[PBEsol+D3] K1 Mg4 P3 (R-3m, #166): lowest zone-center optical phonon frequency (negative if imaginary) = 96.86 cm-1
[r²SCAN] Cd5 S4 Se2 Sn1 (P-3m1, #164), lattice fixed to that of Pb5SnS4Se2: theoretical Eg = 0.2 eV
[AM05] Sb1 Sc2 Te1 (R-3m, #166): density of states N(E) averaged over approximately EF ± 0.2 eV = 0.508 states/eV per atom, average electron speed at the Fermi level = 4.999 10⁵ m/s
[EAM (force field)] WMo (Cmme): cell volume per atom = 16 A^3/atom
[DFT-LDA] K2CaCdP2 (P-4m2): cell volume per atom = 26 A^3/atom
[SCAN+rVV10] Nb1 O10 V3 (Pm, #6) (remark: doubtful): electron effective mass = 1.59 m0
[evGW0@r²SCAN] Li2 Mg1 Se4 Ti1 (I-4, #82): theoretical Eg = 4.1 eV
[HSE] O5 Ta2 (C2/m, #12), (100) plane strained biaxially by -1%: theoretical smallest valence-to-conduction band gap at the same k-point = 4.373 eV [experimental value: unstrained O5 Ta2 (Amm2): band gap = 4.0 eV (powder, diffuse reflectance)]
[N12] AlN (Fm-3m), -0.5% biaxial strain in the (111) plane: cell volume per atom = 8 A^3/atom [experimental value: unstrained AlN (P63mc): volume = 10.43 Å³/atom (diffraction)]
[MACE-MPA-0+D3(BJ) (machine-learned potential)] Bi1 I2 O2 Y1 (P4mm, #99), (001) plane strained biaxially by +1%: elastic strain energy = 2.001 meV atom⁻¹, average of the two in-plane principal stresses (tension taken as positive) = 1.315 GPa
[GGA-PBEsol] YAlP2 (P3m1): heat of formation = -0.7 eV/atom
[WC] Au3Ag (I4/mmm): theoretical Eg = 0.0 eV
[r²SCAN] Ag1 O1 S1 Y1 (R-3m, #166): lowest zone-center optical phonon frequency (negative if imaginary) = 75.61 cm-1
[SevenNet-0 (machine-learned potential)] Sb1 Sc2 Sn1 (R-3m, #166), lattice fixed to that of Sc2SnAs: lowest zone-center optical phonon frequency (negative if imaginary) = 116.9 cm-1
[PBE0-1/3] Mg2NiO3 (Immm): largest local magnetic moment (spin contribution) = 1.757 μ_B
[HSE] In2 O7 Ti2 (C2/m, #12): theoretical Eg = 4.9 eV
[GGA-PBEsol] Ba3 Lu4 O9 (R3, #146), shear strain of +1.5% between the [1-100] and [0001] directions: theoretical Eg = 3.4 eV [experimental value: unstrained Ba3 Lu4 O9 (R3): band gap = 5.64 eV (powder, diffuse reflectance)]
[BEEF-vdW] Mo1 Ta2 Ti1 (Fm-3m, #225): lowest zone-center optical phonon frequency (negative if imaginary) = 111.1 cm-1
[GGA-PBEsol] Nb1 Ru3 (I4/mmm, #139): density of states N(E) averaged over approximately EF ± 0.2 eV = 1.052 states/eV per atom, average electron speed at the Fermi level = 4.497 10⁵ m/s, Drude ħω_p (rms average over x, y and z) = 7.191 eV, in-plane Drude plasma frequency = 7.068 eV, unscreened plasma frequency along c = 7.431 eV, bulk resistivity × MFP, directional mean = 5.578 10⁻¹⁶ Ω m²
[r²SCAN] Mg1 O4 S1 (Pmn21, #31): isotropic shear modulus μ (Hill approximation) = 52.05 GPa, polycrystalline Young's modulus (Hill) = 129.8 GPa, energy relative to the Cmcm phase = 28.81 meV atom⁻¹, νH = 0.247, isotropic aggregate VP = 7.018 km/s
[r²SCAN-L] O2 Te1 Y2 (P-3m1, #164): theoretical smallest valence-to-conduction band gap at the same k-point = 1.216 eV
[GAM] As3 Mo1 Ta1 W1 (R3, #146) (remark: doubtful: it relaxed to a cell whose proportions differ from the given one's by over 8%): cell volume per atom = 16 A^3/atom
[GGA-PBEsol] Pd1 Se1 Te1 (P21/m, #11): cell volume per atom = 22 A^3/atom
[B1WC] Cd1 Cl6 Sn1 (R-3, #148): theoretical Eg = 3.3 eV